Relaxed structures from a DFT study of Bi on Al's site in MgAl2O4 (Fd-3m)

They can include metastable forms and reference structures, such as a clean host or a free molecule. Learned potentials proposed many of the starting structures, and made any amorphous part.

A periodic cell (Al51BiMg26O104), relaxed in r2SCAN:
182
Lattice="12.1271 4.0424 0 4.0424 0 12.1271 0 -12.1271 4.0424" pbc="T T T"
Mg 9.082 1.01 1.015
O 4.153 0.038 1.837
O 1.91 -2.114 1.926
O 9.984 -2.125 1.913
O 12.231 0.14 1.937
Al 2.022 -4.024 2.034
Al 8.082 -2.016 2.019
Al 6.06 -0.009 2.015
Al 12.119 2.033 2.04
O 3.936 -4.14 2.135
O 6.18 -1.915 2.133
O 7.968 -0.104 2.136
O 10.194 2.126 2.136
Mg 7.086 -5.04 3.036
Mg 3.034 -0.991 3.04
Mg 11.103 -0.997 3.022
O 6.186 -8.207 3.939
O 11.991 -5.956 3.9
O 3.927 -5.939 3.931
O 10.189 -4.152 3.897
O 2.133 -4.146 3.941
O 7.974 -1.913 3.93
O 6.174 -0.117 3.928
O 11.981 2.115 3.946
Al 8.092 -8.091 4.042
Al 2.011 -6.061 4.027
Al 10.094 -6.067 4.025
Al 4.043 -4.031 4.042
Al 12.081 -4.026 3.985
Al 6.066 -2.023 4.042
Al 8.078 -0.009 4.049
Al 10.082 2.005 4.045
O 4.154 -10.292 4.079
O 1.838 -7.973 4.072
O 9.997 -7.979 4.148
O 12.229 -2.104 4.135
O 8.188 -6.178 4.15
O 5.955 -3.933 4.154
O 4.154 -2.121 4.152
O 1.829 0.039 4.159
O 9.982 0.101 4.155
O 8.183 1.897 4.167
Mg 0.939 -11.186 4.983
Mg 5.066 -7.061 5.008
Mg 9.111 -3.02 5.038
Mg 13.132 1.018 5.048
Mg 5.065 0.967 5.07
O 3.814 -8.313 5.838
Al 1.911 -8.161 5.948
O 8.196 -7.968 5.946
O 10.003 -6.174 5.938
O 4.163 -3.924 5.948
O 12.164 -3.93 5.87
O 5.955 -2.121 5.949
Al 3.965 -10.215 5.953
O 5.914 -10.211 5.962
O 1.919 -6.212 5.952
Al 12.122 -2.018 6.045
O 8.186 0.107 5.959
O 9.994 1.9 5.96
O 2.047 -10.077 6.091
Al 10.094 -8.088 6.064
Al 8.099 -6.054 6.061
O 7.989 -4.144 6.139
Al 6.078 -4.03 6.063
Al 4.042 -2.021 6.064
Al 10.106 0 6.064
Al 8.09 2.018 6.082
Al 14.133 4.031 6.064
O 11.986 -8.207 6.185
O 6.171 -5.958 6.209
O 2.129 -1.921 6.178
O 10.218 -1.9 6.167
O 3.921 -0.118 6.179
O 12.026 -0.107 6.168
Mg 7.117 -9.108 7.065
Mg 11.128 -5.056 7.064
Mg 3.02 -5.009 7.056
Mg 7.08 -1.018 7.079
O 3.811 -10.333 7.857
O 1.795 -8.313 7.853
Al 1.907 -10.215 8.01
O 10.174 -8.218 7.983
O 8.053 -5.882 7.968
O 6.256 -4.081 7.968
O 3.93 -1.921 7.975
O 12.029 -1.897 7.96
O 10.23 -0.101 7.971
Bi 4.044 -8.084 8.086
Al 12.068 -8.125 8.112
Al 8.144 -4.002 8.057
Al 10.13 -2.004 8.082
Al 4.041 -0.012 8.085
Al 12.134 0.009 8.078
Al 14.146 2.023 8.085
O 12.158 -6.245 8.201
Al 6.177 -5.954 8.159
O 10.037 -3.91 8.186
O 8.231 -2.114 8.181
O 5.951 0.104 8.186
O 14.038 0.118 8.199
O 12.238 1.913 8.197
O 6.29 -7.856 8.317
O 4.274 -5.836 8.312
Mg 9.083 -7.071 9.105
Mg 5.051 -3.051 9.086
Mg 13.095 -3.019 9.105
Mg 9.109 0.997 9.105
O 12.222 -7.983 10.029
O 14.041 -6.169 9.96
O 8.226 -3.92 9.984
O 10.019 -2.126 9.991
O 4.148 0.097 9.992
O 12.245 0.104 9.991
O 14.032 1.915 9.994
O 6.038 -6.092 10.079
Al 12.112 -6.073 10.108
Al 10.117 -4.04 10.105
Al 8.093 -2.032 10.087
Al 6.063 -0.019 10.093
Al 14.152 0.01 10.112
Al 12.13 2.016 10.108
O 6.166 -9.957 10.218
Al 6.174 -8.008 10.222
Al 4.121 -5.954 10.216
O 10.209 -5.954 10.231
O 12.016 -4.159 10.222
O 6.175 -1.929 10.202
O 14.299 -1.915 10.208
O 7.981 -0.139 10.19
O 10.229 2.125 10.214
O 8.047 -8.197 10.3
O 4.271 -7.856 10.333
O 3.932 -4.08 10.291
Mg 11.101 -9.107 11.131
Mg 11.13 -1.01 11.112
Mg 15.151 3.024 11.11
Mg 3.019 -9.109 11.162
Mg 7.146 -4.983 11.186
O 7.983 -10.023 12.034
O 14.257 -8.194 12.015
O 12.023 -5.949 12.019
O 10.215 -4.148 12.022
O 7.982 -1.941 11.992
O 6.175 -0.135 11.992
O 14.232 -0.102 12.022
O 12.015 2.127 12.023
Al 6.073 -10.109 12.143
O 6.247 -8.197 12.098
Al 10.117 -6.06 12.144
O 3.931 -5.877 12.09
Al 12.12 -4.037 12.127
Al 6.064 -2.021 12.127
Al 14.15 -2.009 12.135
Al 8.103 -0.048 12.08
Al 10.105 2.009 12.119
O 4.158 -10.231 12.239
Al 8.131 -8.101 12.186
Al 4.025 -3.994 12.174
O 14.026 -3.921 12.231
O 12.24 -2.127 12.231
O 10.023 0.102 12.232
O 10.023 -7.976 12.273
O 8.221 -6.171 12.27
O 5.953 -3.908 12.262
O 4.146 -2.101 12.262
Mg 5.056 -7.067 13.133
Mg 13.126 -7.087 13.133
Mg 9.103 -3.024 13.145
O 5.949 -10.234 14.044
O 12.228 -3.926 14.03
Al 4.033 -10.114 14.137
O 8.22 -7.976 14.078
O 10.011 -6.17 14.061
Al 14.13 -4.044 14.128
O 3.908 -8.194 14.219
Al 10.124 -8.083 14.169
Al 8.094 -6.056 14.16
O 14.243 -5.958 14.236
O 12.026 -8.202 14.267
O 6.177 -5.936 14.253
Mg 7.071 -9.103 15.164

A periodic cell (Al51BiMg26O104, charge -2), relaxed in r2SCAN:
182
Lattice="12.1271 4.0424 0 4.0424 0 12.1271 0 -12.1271 4.0424" pbc="T T T"
Mg 9.04 1.032 1.036
O 4.2 -0.075 1.697
O 9.985 -2.136 1.926
O 1.933 -2.07 1.965
Al 8.087 -2.022 2.027
Al 6.062 -0.022 1.984
O 12.237 0.172 1.981
O 3.947 -4.137 2.149
Al 2.039 -3.986 2.064
O 6.196 -1.924 2.131
O 7.961 -0.114 2.142
O 10.171 2.126 2.147
Al 12.132 2.058 2.082
Mg 7.085 -5.035 3.047
Mg 11.093 -0.984 3.025
Mg 3.078 -0.822 3.096
O 6.167 -8.204 3.948
O 11.977 -5.973 3.874
O 3.933 -5.948 3.948
O 10.195 -4.162 3.878
O 7.966 -1.906 3.934
O 6.149 -0.101 3.924
O 4.16 -10.346 4.022
Al 8.075 -8.094 4.046
Al 2.011 -6.065 4.031
Al 10.09 -6.08 4.014
O 2.138 -4.147 3.951
Al 12.086 -4.034 3.972
Al 6.045 -2.001 4.04
Al 10.04 1.997 4.046
O 11.924 2.093 3.975
O 1.83 -7.974 4.05
O 9.989 -7.996 4.141
O 8.19 -6.191 4.138
Al 4.043 -4.027 4.066
O 5.953 -3.918 4.146
O 12.22 -2.104 4.117
Al 8.04 -0.002 4.06
O 4.139 -2.114 4.151
O 1.689 -0.063 4.219
O 9.952 0.098 4.156
O 8.147 1.903 4.17
Mg 0.888 -11.254 4.935
Mg 9.141 -3.001 5.009
Mg 13.145 1.03 5.047
Mg 5.023 -7.092 5.083
O 3.793 -8.454 5.794
O 12.156 -3.931 5.847
Al 3.914 -10.309 5.921
O 5.909 -10.248 5.936
Al 1.916 -8.211 5.945
O 1.909 -6.226 5.93
O 10.005 -6.19 5.925
O 5.955 -2.115 5.929
O 1.958 -10.118 5.999
O 8.171 -7.979 5.95
Al 6.103 -4.016 6.048
O 4.165 -3.935 5.959
Al 12.142 -2.021 6.032
O 8.179 0.104 5.97
O 9.97 1.892 5.966
Al 10.069 -8.099 6.069
Al 8.098 -6.049 6.053
O 8.041 -4.145 6.077
Al 4.041 -2.022 6.063
Al 10.105 -0.001 6.063
Al 14.107 4.014 6.077
O 11.949 -8.207 6.212
O 6.187 -5.927 6.203
O 2.127 -1.93 6.196
O 10.239 -1.895 6.16
O 3.918 -0.11 6.167
O 12.031 -0.105 6.156
Mg 11.157 -5.078 7.049
Mg 7.027 -9.078 7.104
Mg 3.117 -5.158 7.143
Mg 7.065 -1.032 7.078
O 3.611 -10.807 7.659
O 1.755 -8.452 7.829
O 8.103 -5.844 7.944
O 6.394 -3.981 7.907
Al 1.876 -10.306 7.968
O 10.123 -8.228 8
Al 8.213 -3.981 8.004
O 3.943 -1.93 7.976
O 12.063 -1.906 7.955
O 10.258 -0.1 7.97
Bi 4.041 -8.087 8.082
Al 10.17 -1.999 8.079
Al 4.04 -0.017 8.06
Al 12.17 -0.001 8.066
Al 14.164 1.999 8.085
Al 11.996 -8.148 8.163
O 12.107 -6.285 8.224
Al 6.206 -5.865 8.199
O 10.086 -3.902 8.168
O 8.285 -2.095 8.15
O 5.944 0.101 8.175
O 14.061 0.099 8.202
O 12.244 1.903 8.192
O 6.329 -7.719 8.339
O 4.472 -5.36 8.51
Mg 4.966 -11.014 9.025
Mg 5.004 -3.224 9.03
Mg 9.053 -7.051 9.118
Mg 13.183 -3.052 9.064
Mg 9.115 0.981 9.101
O 14.022 -6.203 9.966
O 8.261 -3.923 9.955
Al 8.078 -2.061 10.043
O 10.038 -2.128 9.978
O 4.134 0.091 9.977
O 12.249 0.111 9.983
O 14.013 1.922 9.995
Al 8.067 -10.107 10.136
O 12.169 -7.984 10.09
Al 12.111 -6.08 10.115
Al 10.141 -4.031 10.098
O 7.971 -0.176 10.144
Al 6.043 -0.057 10.062
Al 14.148 0.02 10.142
Al 12.122 2.02 10.098
O 6.173 -9.945 10.238
Al 6.166 -7.96 10.222
O 6.123 -6.054 10.168
Al 4.168 -5.863 10.246
O 10.204 -5.94 10.243
O 12.038 -4.15 10.217
O 6.149 -1.975 10.165
O 14.301 -1.881 10.232
O 10.225 2.132 10.2
O 8.054 -8.197 10.321
O 4.289 -7.718 10.371
O 3.882 -3.971 10.429
Mg 3.059 -9.079 11.084
Mg 11.169 -1.034 11.09
Mg 15.157 3 11.101
Mg 11.068 -9.128 11.159
Mg 7.193 -4.919 11.234
O 7.983 -1.984 11.934
O 6.174 -0.16 11.947
O 14.256 -8.212 12.023
O 12.018 -5.939 12.03
O 10.22 -4.133 12.026
Al 8.126 -0.089 12.01
O 12.005 2.136 12.011
Al 6.07 -10.107 12.137
O 7.988 -10.025 12.051
O 6.251 -8.197 12.117
O 3.922 -5.828 12.146
Al 12.134 -4.035 12.122
Al 6.06 -2.024 12.126
Al 14.157 -1.999 12.142
O 14.185 -0.092 12.078
Al 10.096 1.996 12.111
O 4.149 -10.223 12.22
Al 8.123 -8.097 12.197
Al 10.118 -6.05 12.154
Al 3.995 -3.957 12.243
O 14.042 -3.926 12.22
O 12.247 -2.139 12.241
O 10.066 0.089 12.175
O 10.014 -7.968 12.29
O 8.231 -6.158 12.295
O 5.951 -3.886 12.306
O 4.142 -2.062 12.318
Mg 5.06 -7.051 13.126
Mg 13.124 -7.094 13.12
Mg 9.095 -3.004 13.152
O 5.943 -10.247 14.035
O 12.236 -3.934 14.03
Al 4.03 -10.122 14.114
O 8.214 -7.972 14.091
O 10.014 -6.164 14.072
Al 14.137 -4.055 14.113
O 3.91 -8.201 14.204
Al 10.114 -8.075 14.183
Al 8.095 -6.051 14.182
O 14.238 -5.966 14.223
O 12.015 -8.195 14.265
O 6.182 -5.923 14.26
Mg 7.064 -9.121 15.17

A periodic cell (Al51BiMg26O104, charge -3, atomic moments summing to 0.7 μB), relaxed in r2SCAN:
182
Lattice="12.1271 4.0424 0 4.0424 0 12.1271 0 -12.1271 4.0424" pbc="T T T"
Mg 9.029 1.042 1.047
O 4.201 -0.08 1.694
O 9.976 -2.134 1.921
O 1.934 -2.06 1.965
Al 8.085 -2.021 2.027
Al 6.059 -0.018 1.982
O 12.237 0.189 1.988
Al 2.042 -3.982 2.067
O 6.196 -1.922 2.137
O 7.957 -0.114 2.146
Al 12.127 2.064 2.09
O 3.955 -4.133 2.154
O 10.168 2.126 2.153
Mg 11.082 -0.969 3.009
Mg 7.092 -5.03 3.059
Mg 3.077 -0.815 3.095
O 11.966 -5.971 3.856
O 10.179 -4.158 3.854
O 2.141 -4.14 3.948
Al 12.062 -4.015 3.939
O 7.963 -1.901 3.937
O 6.14 -0.094 3.927
O 4.173 -10.373 3.997
O 6.167 -8.2 3.968
O 1.787 -7.963 4.006
Al 2.005 -6.065 4.023
Al 10.089 -6.077 4.012
O 3.938 -5.952 3.962
Al 6.043 -1.995 4.045
Al 10.025 2.001 4.048
O 11.918 2.09 3.982
Al 8.071 -8.091 4.066
O 8.197 -6.188 4.144
Al 4.046 -4.034 4.075
O 5.955 -3.911 4.149
O 12.206 -2.081 4.098
Al 8.031 0.009 4.063
O 9.988 -7.997 4.152
O 4.138 -2.114 4.154
O 1.684 -0.069 4.219
O 9.943 0.103 4.154
O 8.132 1.912 4.174
Mg 0.855 -11.285 4.905
Mg 9.154 -2.991 5.004
Mg 13.148 1.031 5.048
Mg 4.995 -7.121 5.164
O 3.692 -8.492 5.689
O 12.115 -3.92 5.796
Al 3.891 -10.308 5.902
O 5.91 -10.26 5.919
Al 1.878 -8.245 5.902
O 1.894 -6.222 5.907
O 10.015 -6.182 5.927
O 5.956 -2.11 5.933
O 1.932 -10.181 5.966
O 8.165 -7.976 5.968
O 4.168 -3.938 5.968
Al 12.145 -2.019 6.02
O 8.183 0.103 5.972
O 9.971 1.888 5.968
Al 10.059 -8.094 6.084
Al 8.107 -6.037 6.059
O 8.049 -4.125 6.073
Al 6.109 -4.016 6.054
Al 4.045 -2.02 6.064
Al 10.108 0.002 6.065
Al 14.105 4.019 6.075
O 11.936 -8.211 6.22
O 6.212 -5.91 6.207
O 2.134 -1.929 6.196
O 10.244 -1.885 6.161
O 3.921 -0.102 6.161
O 12.033 -0.1 6.156
Mg 6.947 -9.039 7.142
Mg 3.128 -5.195 7.149
Mg 11.195 -5.069 7.053
Mg 7.068 -1.028 7.081
O 3.599 -10.789 7.646
O 1.646 -8.493 7.718
Al 1.858 -10.306 7.944
O 8.131 -5.813 7.937
O 6.404 -3.97 7.909
O 10.112 -8.231 8.01
Al 8.228 -3.967 7.996
O 3.95 -1.925 7.975
O 12.083 -1.909 7.955
O 10.272 -0.1 7.975
Bi 4.043 -8.083 8.087
O 8.298 -2.087 8.147
Al 10.19 -1.998 8.082
Al 4.043 -0.006 8.054
Al 12.185 -0.006 8.066
Al 14.172 1.998 8.084
Al 11.987 -8.157 8.175
O 12.084 -6.312 8.234
Al 6.23 -5.86 8.228
O 10.103 -3.892 8.161
O 5.947 0.102 8.181
O 14.075 0.097 8.201
O 12.252 1.904 8.191
O 6.44 -7.675 8.452
O 4.488 -5.38 8.524
Mg 4.96 -10.971 9.022
Mg 5.013 -3.222 9.035
Mg 13.268 -3.085 9.029
Mg 9.021 -7.055 9.118
Mg 9.133 0.973 9.12
O 14.003 -6.214 9.965
O 8.279 -3.913 9.951
Al 8.086 -2.061 10.04
O 10.048 -2.123 9.975
O 4.134 0.093 9.976
O 12.258 0.117 9.982
O 14.019 1.925 9.992
O 12.166 -7.999 10.098
Al 12.108 -6.087 10.112
Al 10.156 -4.029 10.087
O 7.978 -0.186 10.141
Al 6.047 -0.058 10.063
Al 14.156 0.021 10.146
Al 12.13 2.024 10.101
Al 8.07 -10.105 10.151
O 6.157 -5.985 10.205
O 10.2 -5.942 10.244
O 12.05 -4.148 10.203
O 6.156 -1.978 10.161
O 10.239 2.137 10.207
O 6.194 -9.944 10.263
Al 6.21 -7.921 10.268
Al 4.198 -5.858 10.269
O 14.307 -1.864 10.252
O 8.099 -8.205 10.375
O 3.888 -3.957 10.434
O 4.396 -7.674 10.483
Mg 3.094 -9.045 11.007
Mg 11.186 -1.038 11.08
Mg 15.152 3.006 11.1
Mg 11.062 -9.133 11.167
Mg 7.234 -4.881 11.266
O 7.986 -1.992 11.935
O 6.178 -0.169 11.941
O 14.26 -8.214 12.022
O 12.018 -5.937 12.027
O 10.227 -4.128 12.019
Al 8.139 -0.099 12.007
O 12.008 2.139 12.012
Al 6.083 -10.102 12.148
O 8.008 -10.043 12.073
Al 12.144 -4.033 12.105
Al 6.066 -2.021 12.132
Al 14.159 -1.988 12.141
O 14.183 -0.069 12.086
Al 10.098 1.991 12.115
O 4.15 -10.215 12.209
O 6.301 -8.204 12.165
Al 8.153 -8.109 12.231
Al 10.126 -6.047 12.159
O 3.916 -5.793 12.176
Al 3.994 -3.939 12.248
O 14.048 -3.924 12.202
O 12.249 -2.136 12.243
O 10.076 0.073 12.17
O 10.036 -7.966 12.316
O 8.249 -6.153 12.315
O 5.954 -3.871 12.315
O 4.144 -2.047 12.323
Mg 5.06 -7.052 13.097
Mg 13.124 -7.095 13.112
Mg 9.106 -3.002 13.156
O 5.946 -10.25 14.045
O 12.233 -3.935 14.019
Al 4.027 -10.116 14.1
O 8.234 -7.971 14.117
O 10.025 -6.155 14.083
Al 14.131 -4.06 14.091
O 3.896 -8.196 14.181
Al 10.127 -8.064 14.207
Al 8.103 -6.051 14.198
O 14.232 -5.969 14.216
O 12.024 -8.189 14.279
O 6.183 -5.917 14.254
Mg 7.07 -9.116 15.201

A periodic cell (Al51BiMg26O104, charge -1, atomic moments summing to 0.7 μB), relaxed in r2SCAN:
182
Lattice="12.1271 4.0424 0 4.0424 0 12.1271 0 -12.1271 4.0424" pbc="T T T"
Mg 9.063 1.02 1.024
O 4.166 -0.011 1.775
O 1.919 -2.095 1.942
O 9.981 -2.127 1.918
Al 2.029 -4.009 2.047
Al 8.082 -2.017 2.023
Al 6.058 -0.013 2.003
O 12.233 0.156 1.957
O 3.942 -4.139 2.143
O 6.184 -1.917 2.135
O 7.963 -0.107 2.14
Al 12.121 2.043 2.059
O 10.182 2.125 2.142
Mg 7.085 -5.038 3.043
Mg 11.098 -0.99 3.021
Mg 3.047 -0.934 3.059
O 6.18 -8.206 3.944
O 11.981 -5.961 3.884
O 3.931 -5.943 3.941
O 10.189 -4.155 3.887
O 2.136 -4.147 3.945
O 7.967 -1.908 3.933
O 6.158 -0.108 3.929
O 4.159 -10.322 4.047
Al 8.086 -8.092 4.043
Al 2.011 -6.064 4.029
Al 10.092 -6.071 4.019
Al 12.082 -4.027 3.977
Al 6.056 -2.012 4.043
Al 10.062 2 4.046
O 11.956 2.104 3.96
O 1.833 -7.972 4.061
O 9.994 -7.987 4.145
O 8.19 -6.183 4.146
Al 4.043 -4.031 4.055
O 12.224 -2.101 4.125
Al 8.059 -0.005 4.055
O 5.953 -3.925 4.152
O 4.146 -2.119 4.153
O 1.766 -0.006 4.178
O 9.967 0.1 4.155
O 8.165 1.9 4.168
Mg 0.906 -11.22 4.952
Mg 5.046 -7.079 5.045
Mg 9.124 -3.01 5.026
Mg 5.017 1.042 5.029
Mg 13.139 1.021 5.049
O 3.805 -8.392 5.805
Al 3.932 -10.256 5.932
O 5.913 -10.23 5.949
Al 1.915 -8.186 5.949
O 8.184 -7.973 5.948
O 1.912 -6.218 5.939
O 10.005 -6.179 5.931
O 12.158 -3.928 5.857
O 5.955 -2.119 5.943
O 1.991 -10.1 6.034
O 4.162 -3.929 5.957
Al 12.132 -2.019 6.038
O 8.184 0.107 5.964
O 9.984 1.896 5.963
Al 10.082 -8.092 6.067
Al 8.1 -6.051 6.059
O 8.01 -4.141 6.114
Al 6.089 -4.025 6.06
Al 4.042 -2.021 6.063
Al 10.106 0 6.063
Al 14.122 4.026 6.067
O 11.967 -8.21 6.196
O 6.181 -5.941 6.205
O 2.13 -1.923 6.184
O 10.228 -1.896 6.163
O 3.922 -0.113 6.17
O 12.028 -0.106 6.162
Mg 7.073 -9.091 7.085
Mg 3.067 -5.084 7.098
Mg 11.143 -5.064 7.058
Mg 7.073 -1.021 7.077
O 3.704 -10.511 7.751
O 1.758 -8.393 7.842
O 6.318 -4.037 7.949
Al 1.885 -10.256 7.981
O 10.151 -8.225 7.991
O 8.083 -5.858 7.957
Al 8.176 -3.989 8.035
O 3.938 -1.923 7.974
O 12.047 -1.899 7.958
O 10.245 -0.099 7.971
Bi 4.041 -8.086 8.087
Al 12.035 -8.138 8.134
Al 10.15 -2 8.08
Al 4.041 -0.011 8.072
Al 12.153 0.005 8.072
Al 14.156 2.013 8.083
O 12.127 -6.27 8.212
Al 6.198 -5.915 8.187
O 10.06 -3.903 8.178
O 8.256 -2.103 8.167
O 5.949 0.104 8.182
O 14.054 0.109 8.197
O 12.245 1.908 8.193
O 6.323 -7.778 8.326
O 4.38 -5.659 8.417
Mg 9.069 -7.063 9.111
Mg 5.038 -3.108 9.068
Mg 13.138 -3.036 9.084
Mg 9.114 0.99 9.105
O 14.03 -6.185 9.963
O 8.244 -3.917 9.972
O 10.03 -2.125 9.984
O 4.143 0.096 9.984
O 12.25 0.107 9.987
O 14.027 1.918 9.992
Al 8.079 -10.107 10.13
O 12.201 -7.987 10.056
O 6.093 -6.069 10.135
Al 12.111 -6.076 10.11
Al 10.13 -4.035 10.102
Al 8.091 -2.042 10.068
Al 6.055 -0.034 10.08
Al 14.154 0.014 10.123
Al 12.129 2.018 10.103
O 6.172 -9.952 10.23
Al 6.17 -7.983 10.221
Al 4.153 -5.913 10.237
O 10.206 -5.948 10.238
O 12.027 -4.154 10.221
O 6.166 -1.948 10.185
O 14.299 -1.896 10.221
O 7.978 -0.156 10.17
O 10.231 2.127 10.208
O 8.053 -8.198 10.312
O 4.28 -7.776 10.369
O 3.919 -4.031 10.351
Mg 3.038 -9.091 11.125
Mg 11.087 -9.118 11.144
Mg 11.149 -1.019 11.102
Mg 15.152 3.016 11.104
Mg 7.178 -4.949 11.217
O 7.988 -10.025 12.044
O 14.258 -8.201 12.017
O 12.021 -5.944 12.023
O 10.217 -4.141 12.024
O 7.982 -1.96 11.968
O 6.174 -0.148 11.972
O 14.213 -0.093 12.044
O 12.011 2.13 12.016
Al 6.073 -10.105 12.14
O 6.252 -8.197 12.109
O 3.926 -5.847 12.123
Al 12.125 -4.035 12.126
Al 6.064 -2.021 12.127
Al 14.154 -2.003 12.138
Al 8.114 -0.068 12.05
Al 10.101 2.003 12.116
O 4.154 -10.226 12.228
Al 8.129 -8.1 12.192
Al 10.119 -6.056 12.15
Al 4.013 -3.974 12.204
O 14.032 -3.921 12.225
O 12.243 -2.13 12.237
O 10.042 0.093 12.21
O 10.022 -7.972 12.282
O 8.23 -6.166 12.285
O 5.954 -3.894 12.282
O 4.145 -2.082 12.286
Mg 5.058 -7.059 13.127
Mg 13.126 -7.089 13.126
Mg 9.102 -3.016 13.15
O 5.946 -10.24 14.04
O 12.23 -3.928 14.031
Al 4.03 -10.114 14.124
O 8.219 -7.976 14.085
O 10.014 -6.168 14.068
Al 14.133 -4.047 14.12
O 3.908 -8.194 14.211
Al 10.121 -8.08 14.176
Al 8.096 -6.056 14.172
O 14.239 -5.959 14.229
O 12.023 -8.199 14.265
O 6.18 -5.93 14.256
Mg 7.068 -9.111 15.169

A periodic cell (Al51BiMg26O104, charge +1, atomic moments summing to 0.9 μB), relaxed in r2SCAN with forces of up to 0.22 eV/Å left:
182
Lattice="12.1271 4.0424 0 4.0424 0 12.1271 0 -12.1271 4.0424" pbc="T T T"
Mg 9.092 1.004 1.009
O 1.906 -2.124 1.918
O 9.989 -2.125 1.913
O 4.145 0.054 1.863
O 12.232 0.128 1.93
Al 2.021 -4.03 2.031
Al 8.084 -2.016 2.018
Al 6.062 -0.013 2.017
Al 12.119 2.028 2.032
O 3.935 -4.143 2.134
O 6.178 -1.915 2.13
O 7.968 -0.102 2.133
O 10.198 2.126 2.133
Mg 7.085 -5.04 3.03
Mg 3.03 -1.02 3.034
Mg 11.108 -1.002 3.03
O 6.184 -8.208 3.935
O 11.998 -5.954 3.911
O 3.927 -5.942 3.932
O 10.193 -4.152 3.908
O 2.133 -4.149 3.944
O 7.974 -1.913 3.93
O 6.176 -0.117 3.926
O 11.991 2.118 3.939
Al 8.092 -8.091 4.039
Al 2.015 -6.059 4.027
Al 10.094 -6.067 4.028
Al 4.045 -4.033 4.039
Al 12.085 -4.033 3.996
Al 6.068 -2.026 4.04
Al 8.084 -0.01 4.047
Al 10.091 2.007 4.043
O 4.146 -10.266 4.098
O 1.862 -7.98 4.091
O 9.996 -7.976 4.148
O 12.234 -2.118 4.143
O 1.857 0.055 4.149
O 8.184 -6.177 4.151
O 5.957 -3.937 4.157
O 4.157 -2.127 4.154
O 9.988 0.103 4.156
O 8.189 1.899 4.167
Mg 0.958 -11.167 5.002
Mg 5.09 -7.04 4.994
Mg 9.101 -3.024 5.044
Mg 13.13 1.017 5.047
Mg 5.087 0.953 5.09
O 3.853 -8.274 5.916
O 8.195 -7.969 5.946
O 9.996 -6.176 5.94
O 4.164 -3.926 5.95
O 12.181 -3.937 5.898
Al 3.984 -10.215 5.956
O 5.909 -10.211 5.963
Al 1.913 -8.141 5.951
O 1.919 -6.216 5.955
O 5.956 -2.121 5.951
O 8.185 0.111 5.958
O 9.997 1.904 5.958
O 2.077 -10.047 6.121
Al 10.099 -8.09 6.06
Al 8.098 -6.057 6.058
Al 6.075 -4.027 6.063
Al 4.043 -2.021 6.064
Al 12.115 -2.017 6.05
Al 10.106 0 6.064
Al 8.097 2.017 6.078
Al 14.136 4.027 6.064
O 11.996 -8.203 6.182
O 6.169 -5.959 6.216
O 7.983 -4.149 6.157
O 2.128 -1.921 6.176
O 10.215 -1.904 6.169
O 3.921 -0.116 6.178
O 12.027 -0.111 6.168
Mg 7.131 -9.131 7.042
Mg 2.998 -4.996 7.037
Mg 11.105 -5.057 7.064
Mg 7.082 -1.017 7.08
O 3.851 -10.252 7.897
O 1.874 -8.273 7.893
Al 1.91 -10.213 8.028
O 10.186 -8.213 7.977
O 8.035 -5.906 7.978
O 6.228 -4.096 7.979
O 3.927 -1.915 7.973
O 12.023 -1.899 7.961
O 10.224 -0.103 7.97
Bi 4.04 -8.088 8.082
Al 12.078 -8.121 8.101
Al 6.176 -5.954 8.141
Al 8.133 -4.006 8.069
Al 10.121 -2.006 8.084
Al 4.04 -0.009 8.088
Al 12.128 0.01 8.08
Al 14.144 2.026 8.087
O 12.178 -6.221 8.192
O 10.026 -3.915 8.192
O 8.221 -2.118 8.188
O 5.952 0.107 8.183
O 14.037 0.117 8.201
O 12.238 1.913 8.197
O 6.21 -7.895 8.277
O 4.235 -5.919 8.274
Mg 9.106 -7.07 9.105
Mg 5.055 -3.021 9.093
Mg 13.081 -2.996 9.128
Mg 9.104 1.003 9.098
O 12.229 -7.977 10.012
O 14.042 -6.168 9.954
O 6.007 -6.123 10.048
O 8.215 -3.924 9.987
O 10.013 -2.126 9.994
O 4.149 0.1 9.993
O 12.244 0.102 9.993
O 14.034 1.915 9.997
Al 12.113 -6.069 10.111
Al 10.112 -4.038 10.109
Al 8.093 -2.027 10.095
Al 6.063 -0.012 10.097
Al 14.15 0.014 10.11
Al 12.128 2.016 10.108
O 6.166 -9.953 10.215
Al 6.174 -8.029 10.22
Al 4.1 -5.954 10.215
O 10.215 -5.95 10.229
O 12.016 -4.158 10.223
O 6.179 -1.917 10.21
O 14.303 -1.917 10.207
O 7.98 -0.128 10.197
O 10.223 2.125 10.214
O 8.032 -8.189 10.272
O 4.233 -7.895 10.251
O 3.941 -4.096 10.264
Mg 11.111 -9.103 11.125
Mg 11.12 -1.004 11.117
Mg 15.153 3.028 11.113
Mg 2.995 -9.13 11.174
Mg 7.126 -5.002 11.168
O 7.978 -10.009 12.027
O 14.255 -8.19 12.012
O 12.027 -5.95 12.018
O 10.216 -4.15 12.022
O 7.98 -1.932 12.001
O 6.177 -0.125 12.002
O 14.247 -0.107 12.016
O 12.014 2.125 12.025
Al 6.07 -10.11 12.143
O 6.222 -8.189 12.08
Al 10.117 -6.061 12.141
O 3.939 -5.903 12.072
Al 12.119 -4.036 12.13
Al 6.064 -2.021 12.128
Al 14.147 -2.011 12.138
Al 8.095 -0.041 12.087
Al 10.108 2.011 12.116
O 4.157 -10.227 12.238
Al 8.126 -8.094 12.174
Al 4.032 -4.001 12.167
O 14.028 -3.92 12.233
O 12.24 -2.125 12.229
O 10.007 0.108 12.238
O 10.018 -7.975 12.261
O 8.214 -6.173 12.259
O 5.951 -3.917 12.253
O 4.147 -2.11 12.254
Mg 13.127 -7.086 13.139
Mg 9.101 -3.028 13.142
Mg 5.056 -7.066 13.153
O 5.948 -10.229 14.04
O 12.23 -3.924 14.03
Al 4.033 -10.115 14.142
O 8.215 -7.973 14.066
O 10.008 -6.171 14.055
Al 14.132 -4.042 14.136
O 3.911 -8.196 14.231
Al 10.123 -8.085 14.16
Al 8.094 -6.055 14.155
O 14.246 -5.956 14.241
O 12.024 -8.203 14.266
O 6.179 -5.94 14.257
Mg 7.071 -9.103 15.145
